DFT results

optB88-vdW predicts that NaI (space group Fm-3m) has an atomic volume of 33.4 Å3/atom. In experiments on it, the volume is 33.90 Å³/atom (diffraction). LAK gives wurtzite beryllium monoxide an atomic volume of 6.9 Å3/atom. Measurements on BeO (P63mc) find a volume of 6.90 Å³/atom (diffraction). PBE+U gives triclinic disilver dimolybdate (remark: it relaxed far from the starting structure) an atomic volume of 14.6 Å3/atom. Experimentally, Ag2Mo2O7 (P-1) has a volume of 13.37 Å³/atom (diffraction). BLYP predicts that rhombohedral bismuth(III) iodide (remark: it relaxed far from the starting structure) has an atomic volume of 89.2 Å3/atom. Measurements on BiI3 (R-3) find a volume of 42.23 Å³/atom (diffraction). RPBE predicts that scheelite-type sodium metaperiodate has an atomic volume of 16.9 Å3/atom. Experimentally, it has a volume of 14.18 Å³/atom (diffraction). DFT (PBE) gives zinc-blende gallium(III) antimonide (space group No. 216) an atomic volume of 30.0 Å3/atom. DFT (PBEsol) gives Li₂PbGeS₄ (space group No. 121) an atomic volume of 20.3 Å3/atom. LAK gives Li₂In₂SiSe₆ (space group No. 9) an atomic volume of 26.9 Å3/atom. Experiment gives it a volume of 25.07 Å³/atom (296 K, diffraction). vdW-DF-cx predicts that Zn₂MoO₄(TeO₃) (space group No. 4) has an atomic volume of 14.0 Å3/atom. Experimentally, Zn2MoO4(TeO3) (P21) has a volume of 14.14 Å³/atom (293 K, diffraction). HSE06+D3 gives CrP4 (space group C2/c) an atomic volume of 14.9 Å3/atom. vdW-DF-cx predicts that Hf2InC MAX phase (space group P63/mmc) has an atomic volume of 17.3 Å3/atom. r2SCAN0 gives Tl (space group P63/mmc) an atomic volume of 29.6 Å3/atom. In experiments on Tl (P63/mmc), the volume is 28.04 Å³/atom (5 K, diffraction). optB86b-vdW predicts that β-beryllium diiodide has an atomic volume of 32.6 Å3/atom. When it is measured, the volume is 33.01 Å³/atom (diffraction). PBE+D3 gives wurtz-stannite AgCd₂GaS₄ an atomic volume of 23.2 Å3/atom. Measurements on it find a volume of 23.30 Å³/atom (293 K, diffraction). BLYP predicts that C40 NbSi2 (space group P6222) has an atomic volume of 15.5 Å3/atom. As measured, NbSi2 (P6222) has a volume of 14.60 Å³/atom (diffraction). DFT (r2SCAN) predicts that MnPS3 (space group C2/m) has an atomic volume of 21.5 Å3/atom. PET-MAD (a learned potential that was trained on r2SCAN), at its own relaxed structure and not DFT's gives L12 LuPt₃ an atomic volume of 16.7 Å3/atom. When LuPt3 (Pm-3m) is measured, the volume is 16.33 Å³/atom (diffraction). SCAN predicts that TiOBr (titanium(III) oxybromide) (space group No. 59) has an atomic volume of 19.3 Å3/atom. As measured, it has a volume of 18.77 Å³/atom (diffraction). hybrid DFT (HSE06) predicts that ZnIn₂Te₄ (zinc indium telluride) (space group No. 82) has an atomic volume of 34.3 Å3/atom. MACE-MPA-0 (a learned potential that was trained on PBE), at its own relaxed structure and not DFT's gives MnPt (platinum manganese) (space group No. 123) an atomic volume of 15.0 Å3/atom. In experiments on it, the volume is 14.66 Å³/atom (diffraction). optB86b-vdW gives B20 manganese silicide an atomic volume of 11.4 Å3/atom. In the lab, it shows a volume of 11.82 Å³/atom (diffraction). HSEsol gives half-Heusler yttrium platinum antimonide an atomic volume of 23.0 Å3/atom. As measured, YPtSb (F-43m) has a volume of 23.05 Å³/atom (diffraction). revPBE gives orthoferrite YbFeO3 (space group Pnma) an atomic volume of 11.4 Å3/atom. In the lab, it shows a volume of 11.01 Å³/atom (diffraction). BEEF-vdW predicts that full-Heusler Ru₂VGe has an atomic volume of 13.8 Å3/atom. PET-MAD (a learned potential that was trained on r2SCAN), at its own relaxed structure and not DFT's predicts that cubic perovskite barium zirconium oxide has an atomic volume of 14.8 Å3/atom. Experiment gives BaZrO3 (Pm-3m) a volume of 14.73 Å³/atom (diffraction). DFT (PBE) gives tephroite (dimanganese silicate) an atomic volume of 11.8 Å3/atom. Experimentally, it has a volume of 11.61 Å³/atom (diffraction). revPBE predicts that Cr2O3 (space group R-3c) has an atomic volume of 9.9 Å3/atom. Experimentally, it has a volume of 9.62 Å³/atom (diffraction). rev-vdW-DF2 gives Cs₂CO₃ (dicesium carbonate) (space group No. 14) an atomic volume of 20.7 Å3/atom. Experimentally, Cs2CO3 (P21/c) has a volume of 21.21 Å³/atom (diffraction). DFT (LDA) gives 1T-titanium disulphide (space group No. 164) an atomic volume of 17.3 Å3/atom. As measured, TiS2 (P-3m1) has a volume of 18.96 Å³/atom (diffraction). DFT (PBE) gives K2Mo3O10 (space group C2/c) an atomic volume of 17.7 Å3/atom. In the lab, it shows a volume of 16.02 Å³/atom (diffraction). r2SCAN0 gives tetragonal europium(III) vanadate (space group No. 141) an atomic volume of 13.7 Å3/atom. MS2 predicts that the dysprosium copper germanide DyCuGe (space group No. 186) has an atomic volume of 18.1 Å3/atom.